First-principles data

Formula, Space group, Functional, Mean atomic volume [Å³/atom], lab value
La2Pt3Zn14, R-3m, DFT-r2SCAN, 17, -
Ruddlesden–Popper Cs2SnI2Cl2, -, r²SCAN+rVV10, 41, -
Ba2CuO2Cl, "P6_3mc, hexagonal", r²SCAN+rVV10, 25, Ba2CuO2Cl (R-3m): volume = 24.99 Å³/atom (diffraction)
KH3PO4F, "P1, triclinic", r²SCAN+rVV10, 12, "KH3PO4F (P21/c): volume = 11.53 Å³/atom (292 K, diffraction)"